Simulation summary

formula & symmetry & system & theory & remark & V/N [A^3/atom] & measured \\
\hline
orthorhombic FeNiB2 & Pmn2_1, No. 31 & - & PET-OMat-S (machine-learned potential) & doubtful: it relaxed to a cell whose proportions differ from the given one's by over 8% & 7.9 & - \\
hexagonal YNb3C3 & P-6m2, No. 187 & +3% isotropic strain within the (0001) plane & PET-OMAD-S (machine-learned potential) & doubtful: it relaxed to a cell whose proportions differ from the given one's by over 8% & 15.8 & - \\
monoclinic Ti2NbVN4 & C2/m, No. 12 & - & MACE-MPA-0 (machine-learned potential) & - & 9.6 & - \\
monoclinic CuAl3 & C2/m, No. 12 & +1.2% [100] uniaxial strain & DFT-PBEsol & - & 14.8 & - \\
cubic LiCuTi4S8 & F-43m, No. 216 & - & DFT-r2SCAN & - & 18.1 & - \\
monoclinic ordered Ga0.25Al0.75N & C2/m, No. 12 & +2% isotropic strain within the (001) plane & DFT-PBEsol & - & 10.4 & - \\
tetragonal lithium peroxide & P4_2/mmc, No. 131 & - & DFT-r2SCAN & - & 10.3 & LiO (P63/mmc): volume = 8.37 Å³/atom (diffraction) \\
rhombohedral Ca3GdAl8 & R3m, No. 160 & - & PBE+U & - & 21.2 & - \\
tetragonal Ge2Si & I-4m2, No. 119 & +2% isotropic strain within the (001) plane & DFT-PBEsol & - & 22.5 & - \\
rhombohedral Sc4In3N7 & R-3m, No. 166 & - & PET-OMAD-S (machine-learned potential) & - & 11.7 & - \\
hexagonal indium monosulfide & P-6m2, No. 187 & - & PBE+D3(BJ) & - & 26.2 & InS (Pnnm): volume = 23.29 Å³/atom (diffraction) \\
orthorhombic Cs2Pd2PtS4 & Fmmm, No. 69 & - & MACE-MPA-0 (machine-learned potential) & - & 28.6 & - \\
cubic LiPdGa2 & Fm-3m, No. 225 & - & AM05 & - & 14.2 & volume = 13.87 Å³/atom (diffraction) \\
NbN & Fm-3m & - & DFT-r2SCAN & - & 10.7 & volume = 10.47 Å³/atom (diffraction) \\
rhombohedral AlInGa2S6 & R3, No. 146 & - & DFT-PBEsol & - & 18.7 & - \\
Cu2HOI & Pnma & - & SevenNet-l3i5 (machine-learned potential) & doubtful: it relaxed to a cell whose proportions differ from the given one's by over 8% & 18.0 & - \\
high-temperature clinoenstatite (magnesium metasilicate) & - & - & PET-OMAD-S (machine-learned potential) & - & 10.9 & MgSiO3 (Pbca): volume = 10.42 Å³/atom (diffraction) \\
trigonal GaInAsSb & P3m1, No. 156 & +0.75% isotropic strain within the (0001) plane & DFT-PBE & - & 30.2 & - \\
FeCoNi2 & Pmma & +0.8% biaxial strain in the (001) plane & MACE-MPA-0 (machine-learned potential) & - & 11.3 & - \\
Cd6S4SeTe & P3m1 & - & DFT-PBEsol & - & 26.6 & - \\
tetragonal SrAuSi3 & I4mm, No. 107 & - & DFT-r2SCAN & - & 19.5 & - \\
trigonal Ge7C & P3m1, No. 156 & - & DFT-PBEsol & - & 20.1 & - \\
orthorhombic CsKFe4As4 & Cmmm, No. 65 & -2.25% [100] uniaxial strain & MACE-MPA-0 (machine-learned potential) & - & 20.8 & - \\
orthorhombic Fe2PtPd & Pmmm, No. 47 & - & SevenNet-0 (machine-learned potential) & - & 13.8 & - \\